r2SCAN gives Au5 Mn1 (Amm2, no. 38) (remark: not the ground state) a density of states within about 0.2 eV of the Fermi level of 0.298 states/eV per atom, a spin polarisation near the Fermi level of -12.50 % and a largest spin moment on one atom of 4.396 μB.

MN15-L gives Ga1 Pt3 Y4 (Pmm2, no. 25) a density of states within about 0.2 eV of the Fermi level of 0.677 states/eV per atom.

PBEsol predicts that Cu1 Pd1 Sn6 (R3̄, no. 148) (remark: without LO-TO splitting) has a top optical phonon of 203 cm⁻¹.

r2SCAN gives Al2 Bi1 Ir1 O8 (Cmmm, no. 65) (in the IrIn₂BiO₈ lattice) (remark: doubtful: the gap is so narrow that the bands may be crossed or inverted) a calculated band gap of 0.08 eV.

r2SCAN gives cubic zinc peroxide a lattice constant a of 4.882 Å, a density of 5.558 g/cm³, a mean distance to the nearest neighbour of 1.695 Å, a shortest distance from Zn to its first shell of neighbours of 2.101 Å and a longest distance from Zn to its first shell of neighbours of 2.101 Å. In the lab, it shows a = 4.871 Å (cubic, X-ray diffraction) and a density of 5.5 g/cm³.

r2SCAN gives O6 Sn2 Ti1 (P3̄1m, no. 162) (ordered, space group P3̄1m, 33% unlike pairs) a volume of 11.4 Å³ per atom.

revTPSS predicts that AgSn (P4mm) has an energy of formation of -0.03 eV per atom.

PBEsol gives Mn3Si (Pm-3n) (at 2 GPa) a volume of 10.5 Å³ per atom. Measurements on Mn3Si (Fm-3m) at ambient pressure find a volume of 11.71 Å³/atom (diffraction).

SCAN+rVV10 gives C4 N4 Pt1 Zn1 (P4₂/mcm, no. 132) (at 3 gigapascals) a hole mass (harmonic mean over directions) of 7.634 m_e.

PBEsol predicts that Fe2 Nb4 Ni1 Pt1 Sn4 (I4̄, no. 82) has a bulk modulus of 170 GPa.

EAM (force field) predicts that Ag9Cu (P4/m) has a volume of 16.7 Å³ per atom.

HSE06 gives rock-salt cadmium sulfide (biaxial ε_∥ = -3%, (110) plane) a density of 6.096 g/cm³, a mean distance to the nearest neighbour of 2.648 Å, a shortest distance from S to its first shell of neighbours of 2.648 Å, a longest distance from S to its first shell of neighbours of 2.729 Å and a strain normal to the (110) plane of 2.850 %. Experiment gives unstrained CdS (P63mc) a density of 4.87 g/cm³.

r2SCAN predicts that Fe10 In1 Sn1 (C2/m, no. 12) has a density of 8.291 g/cm³, a mean distance to the nearest neighbour of 2.517 Å, a lattice constant a of 8.385 Å, a lattice constant b of 8.467 Å, a lattice constant c of 4.937 Å and a β of the conventional cell of 115.1 °.

PET-OMat-S (machine-learned potential) gives Fe1 Ni1 Si1 (P6₃/mmc, no. 194) (remark: without LO-TO splitting) a top optical phonon of 387 cm⁻¹.

MACE-MPA-0 (machine-learned potential) predicts that Ba4 Bi1 O6 (R3̄c, no. 167) has an elastic constant C44 of 31.09 GPa, a Poisson's ratio (Hill average) of 0.308, a longitudinal speed of sound in a polycrystal of 4.035 km/s, a transverse speed of sound in a polycrystal of 2.124 km/s and an elastic Debye temperature of 261.3 K.

SevenNet-0 (machine-learned potential) gives monoclinic KO₃Cl (P2₁/m, no. 11) an energy of formation of -0.80 eV per atom. As measured, it has a formation enthalpy of -391.4 kJ/mol (298 K).

PBEsol gives Ti2ZnGa3 (Cmmm) a bulk modulus of 121 GPa.

HSE06+D3(BJ) predicts that p-chloranil (C₆Cl₄O₂) (at 3 gigapascals) has a lowest optical phonon at the zone centre (negative if imaginary) of 29.86 cm⁻¹.

PBEsol+SOC predicts that Cr1 Ir2 Ni9 (P4/mmm, no. 123) has a density of states within about 0.4 eV of the Fermi level of 1.654 states/eV per atom, a largest spin moment on one atom of 2.249 μB and a largest orbital moment on one atom, in size of 0.012 μB.

r2SCAN+D3(BJ) predicts that Hf2 Pt1 S4 Te2 (P3m1, no. 156) (in the Hf₂ZrS₄Te₂ lattice) has a density of states within about 0.2 eV of the Fermi level of 0.134 states/eV per atom.

PBEsol gives Hf₃N₄ (hafnium(IV) nitride) (Pnma, no. 62) (remark: doubtful) an energy of formation of -1.74 eV per atom.

GAM predicts that Mg1 Ni2 O3 (C2/m, no. 12) (remark: doubtful: it includes the strain energy of another functional's geometry) has an energy of formation of -0.93 eV per atom.

BEEF-vdW gives Cd1 O6 Se1 Sr2 (Fm3̄m, no. 225) a shear modulus (Hill average) of 49.31 GPa, a Young's modulus (Hill average) of 129.0 GPa, an elastic constant C11 of 207.5 GPa, an elastic constant C12 of 64.69 GPa, an elastic constant C44 of 38.34 GPa and a Poisson's ratio (Hill average) of 0.308.

HSE06 gives Ba2 La1 O6 Ta1 (R3̄, no. 148) (+0.75% uniaxial strain parallel to [11̄00]) (remark: doubtful) a hole mass (harmonic mean over directions) of 1.611 m_e.

optB86b-vdW gives Al1 Au3 (Immm, no. 71) a volume of 16.9 Å³ per atom.

HSE06 gives Mn3 Sn2 (Pnma, no. 62) (biaxial ε_∥ = -0.75%, (001) plane) a density of states within about 0.4 eV of the Fermi level of 0.353 states/eV per atom, a spin polarisation near the Fermi level of -11.23 % and a largest spin moment on one atom of 4.348 μB. When unstrained Mn3 Sn2 (Pnma) is measured, the ordered moment is 3 μB (powder, for Mn, neutron diffraction at low temperature).

PBEsol predicts that antiperovskite Ca₃SnO (+1.5% biaxial strain in (110), no Poisson relaxation) has an energy relative to the unstrained cell of 4.111 meV/atom and a mean in-plane stress, positive in tension of 2.136 GPa.

HSE06 gives Al2 Co1 Mn1 Pd2 Ti2 (P4̄m2, no. 115) a density of states within about 0.2 eV of the Fermi level of 0.175 states/eV per atom and a spin polarisation near the Fermi level of 62.21 %.

PBEsol predicts that Cu2 Hg1 S2 Te2 Zr1 (C2, no. 5) (-0.75% uniaxial strain parallel to [001]) has a volume of 24.6 Å³ per atom.

HSE06+BSE gives Cl4 H2 Si2 (P2₁/c, no. 14) (at 3 gigapascals) a binding energy of the lowest direct exciton of 1.419 eV, an energy of the lowest bright exciton of 4.375 eV and a refractive index at 589 nm with excitons of 1.931.

r2SCAN gives In2GaBNP3 (P1) a mean electron mass of 0.16 electron masses.

PBEsol gives Au1 La1 O2 (P2/c, no. 13) a mean electron mass of 0.40 electron masses.